compound	space group	system	theory	result	measured
F5 Sr1 Ti1	C2/c	gap: HSE06, wavelength: 589, thickness: 500	an independent-particle absorption spectrum (r²SCAN, shifted to HSE06's gap)	calculated absorption onset relative to the band gap 1.72 eV; absorption coefficient at 589 nm 0.00 per μm; maximum theoretical power conversion efficiency (PCE) of a solar absorber layer 500 nm thick 0.0 %; real refractive index (589 nm) 1.44; optical anisotropy Δn (589 nm) 0.038; Abbe number (ν_d) 80.2	-
MgHf2TaN5	Cm	-	HSE06 hybrid DFT	calculated bandgap 2.92 eV	-
F1 Fe1 H2 O2	C2	-	r2SCAN meta-GGA	maximum local moment m_max 3.89 μ_B; net magnetization 0.00 T; lowest energy among non-FM spin configurations, referenced to FM -215 meV per magnetic atom	-
lithium alanate	Cc	-	r2SCAN meta-GGA	density ρ 0.67 g/cm^3; energy relative to competing phases 43 meV/atom; crystal binding energy relative to isolated atoms 2.59 eV per atom	LiAlH4 (P21/c): density = 917 kg/m³ (298 K), cohesive energy = 1472.7 kJ/mol (298.15 K, atomisation enthalpy at 298 K)
niobium indium carbide MAX phase	P6_3/mmc	wavelength: 633, thickness: 10	r²SCAN, for the best-conducting or the mean polarisation	lowest plasmon energy for the most conductive or the average polarisation 17.50 eV	-
plumbous fluoride	P6_3mc	-	r²SCANh	calculated bandgap 5.32 eV	PbF2 (cubic, Fm-3m): band gap = 5.0 eV
K1 Mo1 O6 V1	P2_1	-	DFT (PBEsol)	average volume per atom 13.8 A^3/atom	-
F6 Mn1 Pd1	P312	-	r²SCAN+U	density ρ 3.81 g/cm^3; energy relative to competing phases 85 meV/atom	-
B3 C3 Lu2	Pmc2_1	spin polarisation off	r2SCAN meta-GGA	calculated bandgap 0.00 eV	-
F4 O2 V3	P4_2/mnm	-	r2SCAN meta-GGA	average volume per atom 11.2 A^3/atom	-
Cs1 I5 Rb4	Pmma	-	r2SCAN meta-GGA	heat of formation -1.68 eV per atom	-
Cd1 K2 O2	Pbcn	-	r2SCAN meta-GGA	average volume per atom 19.1 A^3/atom	volume = 19.20 Å³/atom (diffraction)